Calculated properties

1. kotulskite (PdTe), under uniaxial strain of -3.6% in the [0001] direction: r2SCAN meta-GGA average volume per atom 21.4 Å^3/atom [experimental value: unstrained PdTe (P63/mmc): volume = 21.17 Å³/atom (diffraction)]